Simulation summary

Crystal	Space group	Case	Theory	Result	lab value
geikielite (magnesium titanate)	R-3, No. 148	phosphorus substitutional on oxygen, 8.33% P substitution	r²SCAN	a-axis length 5.151 Å; lattice parameter c 14.70 Å; mean dopant-site bond length (CN = 4) 2.529 Å; change in cell volume per atom 9.456 %	-
orthorhombic Sn3HfO8	Pmmm, No. 47	nitrogen substitutional on oxygen (site 3 of 4), 1 in every 16 substituted	PBE	a-axis length 3.230 Å; lattice parameter b 6.866 Å; lattice parameter c 6.926 Å; mean dopant-site bond length (CN = 3) 2.136 Å; change in cell volume per atom 1.190 %	-
SiC	Pmm2	Ga substituting for C (next to 4 C), under +2.4% of biaxial strain in the (010) plane, 1 in 16	PBE	a-axis length 2.970 Å; lattice parameter b 6.687 Å; lattice parameter c 4.484 Å; mean dopant-site bond length (CN = 4) 2.062 Å; change in cell volume per atom 0.061 %	-
YSc2InN4	P4mm	Zr substituting for Sc (site 2 of 2), under -0.75% of biaxial strain in the (001) plane, 25% Zr	PBEsol	a-axis length 3.240 Å; lattice parameter c 9.401 Å; mean dopant-site bond length (CN = 6) 2.259 Å; change in cell volume per atom 0.416 %	-
monoclinic PtTiSe2Te2	Pm, No. 6	-	r2SCAN+D3(BJ)	a-axis length 6.220 Å; lattice parameter b 3.740 Å; lattice parameter c 6.263 Å	-
rhombohedral SnMgAs2	R3m, No. 160	germanium substitutional on arsenic (next to 3 Mg and 1 Sn), 1 in every 14 substituted	PBEsol	a-axis length 4.280 Å; lattice parameter c 20.91 Å; mean dopant-site bond length (CN = 4) 2.587 Å; change in cell volume per atom 0.462 %	-
hexagonal BeNaAs	P63/mmc, No. 194	-	PBEsol	a-axis length 3.815 Å; lattice parameter c 8.853 Å; theoretical density 3.182 g/cm³; average nearest-neighbour interatomic distance 2.509 Å; minimum atomic pair distance r_min 2.203 Å	a = 3.82, c = 8.948 Å (single crystal, powder and single-crystal diffraction), density = 3.16 g/cm³ (Ni2In type, directly measured density)
monoclinic K5CsCl6	C2/m, No. 12	tellurium substitutional on chlorine (next to 6 K), 8.33% Te substitution	PBE	a-axis length 15.50 Å; lattice parameter b 4.601 Å; lattice parameter c 13.14 Å; mean dopant-site bond length (CN = 6) 3.461 Å; change in cell volume per atom 3.617 %	-
KLaC2O6	Pmn21	-	PBEsol	a-axis length 5.108 Å; lattice parameter b 6.401 Å; lattice parameter c 8.278 Å; theoretical density 3.657 g/cm³; average nearest-neighbour interatomic distance 1.549 Å; minimum atomic pair distance r_min 1.282 Å	-
trigonal Zn2SrAs2	P-3m1, No. 164	-	PBE	a-axis length 4.256 Å; lattice parameter c 7.312 Å; theoretical density 5.330 g/cm³; average nearest-neighbour interatomic distance 2.682 Å; minimum atomic pair distance r_min 2.563 Å	a = 4.223, c = 7.268 Å (powder X-ray diffraction)
tetragonal PZT 50/50 (Pb2ZrTiO6)	P4mm, No. 99	-	PBE	a-axis length 5.672 Å; lattice parameter c 4.433 Å; theoretical density 7.561 g/cm³; average nearest-neighbour interatomic distance 2.047 Å; mean Pb–neighbor distance (4 nearest neighbors) 2.534 Å	-
rhombohedral Al5ScN6	R3, No. 146	-	LDA	a-axis length 5.503 Å; lattice parameter c 14.78 Å	-
trigonal InSc2Y3N6	P3m1, No. 156	-	r²SCAN	a-axis length 3.354 Å; lattice parameter c 16.26 Å	-
tetragonal ZnNaAs	P4/nmm, No. 129	gallium substitutional on zinc, 1 in every 8 substituted	PBEsol	a-axis length 4.181 Å; lattice parameter c 6.993 Å; mean dopant-site bond length (CN = 4) 2.578 Å; change in cell volume per atom 2.157 %	-
monoclinic YGe3	C2/c, No. 15	hafnium substitutional on yttrium, 1 in every 8 substituted	r²SCAN	a-axis length 3.990 Å; lattice parameter b 20.86 Å; lattice parameter c 3.897 Å; mean dopant-site bond length (CN = 10) 2.952 Å; change in cell volume per atom -1.950 %	-
InVC2	R3m	P substituting for C (next to 1 In and 3 V), 7.14% P	PBEsol	a-axis length 3.454 Å; lattice parameter c 16.41 Å; mean dopant-site bond length (CN = 4) 2.406 Å; change in cell volume per atom 3.615 %	-
orthorhombic SnNaP	Cmc21, No. 36	germanium substitutional on phosphorus, 1 in every 8, with +1% equibiaxial strain parallel to (10-10) in the ordered crystal's frame	PBE	a-axis length 3.971 Å; lattice parameter b 6.843 Å; lattice parameter c 11.86 Å; mean dopant-site bond length (CN = 6) 2.866 Å; change in cell volume per atom 0.832 %	-
TlBiSeTe	R3m	-	LDA	a-axis length 4.341 Å; lattice parameter c 22.22 Å	-
monoclinic HfSi5N8	Pm, No. 6	cerium substitutional on silicon (site 5 of 5), 1 in every 15 substituted	PBE	a-axis length 8.051 Å; lattice parameter b 3.069 Å; lattice parameter c 7.864 Å; mean dopant-site bond length (CN = 4) 2.163 Å; change in cell volume per atom 3.540 %	-
monoclinic PdPtTe2Se2	Pm, No. 6	iodine substitutional on tellurium (next to 2 Pd and 1 Pt), 1 in every 8 substituted	r²SCAN	a-axis length 5.179 Å; lattice parameter b 3.901 Å; lattice parameter c 6.932 Å; change in cell volume per atom 1.534 %	-
hexagonal nickel selenide	P63/mmc, No. 194	-	r²SCAN	a-axis length 3.652 Å; lattice parameter c 5.262 Å	a = 3.667, c = 5.341 Å (NiAs type)
triclinic ordered Si0.5Ge0.5	P1, No. 1	aluminum substitutional on silicon (site 3 of 4), 1 in every 16 substituted	PBE	a-axis length 3.998 Å; lattice parameter b 6.526 Å; lattice parameter c 7.409 Å; mean dopant-site bond length (CN = 4) 2.468 Å; change in cell volume per atom 0.612 %	-
orthorhombic GaCuCoAs	Pmn21, No. 31	-	PBE	a-axis length 3.359 Å; lattice parameter b 5.755 Å; lattice parameter c 5.896 Å; theoretical density 7.784 g/cm³; average nearest-neighbour interatomic distance 2.359 Å; minimum atomic pair distance r_min 2.320 Å	-
rock-salt BaSe	Fm-3m	-	PBE	a-axis length 6.658 Å; theoretical density 4.868 g/cm³; average nearest-neighbour interatomic distance 3.329 Å; mean Se–neighbor distance (6 nearest neighbors) 3.329 Å	a = 6.6 Å (cubic, 298 K), density = 5.02 g/cm³ (cubic, 298 K)